First-principles data

| Formula | Symmetry | Case | Method | Calculated E$_g$^dir [eV] | experiment |
|---|---|---|---|---|---|
| rhombohedral sodium metatantalate | #161 | (11$\bar{2}$0) surface, 5.5 Å thin film | r2SCAN meta-GGA | 4.481 | bulk NaTaO3 (orthorhombic, Pnma): band gap = 4.1 eV (direct) |
| GaAl3PAs3 | R3m | - | PBE+D3(BJ) | 1.237 | - |
| 1T-SnSe2 | P-3m1 | sheet, 1 layer | PBE+D3(BJ) | 1.131 | bulk SnSe2 (CdI2 type, P-3m1): smallest direct gap = 1.97 eV (single crystal, 77 K, allowed direct transitions, optical absorption edge) |
| cubic boron nitride | #216 | - | revTPSS | 9.189 | BN (hexagonal layered, P63/mmc): smallest direct gap = 6.36 eV (film, 300 K, photocurrent excitation spectroscopy) |
| monoclinic Sc$_4$AlInN$_6$ | #12 | - | DFT (PBEsol) | 1.591 | - |
| orthorhombic aluminum fluoride oxide | #59 | 2D slab, 1 layer thick | PBE0@PBE | 8.232 | - |
| MgGeN2 | P3m1 | (11-20) surface, 8.0 Å film | SCAN | 1.034 | MgGeN2 (Pna21): band gap = 4.28 eV (film, optical transmittance) |
| monoclinic SnGeSTe | #8 | (010) surface, 8.4 Å thin film | HSE06@PBE | 1.473 | - |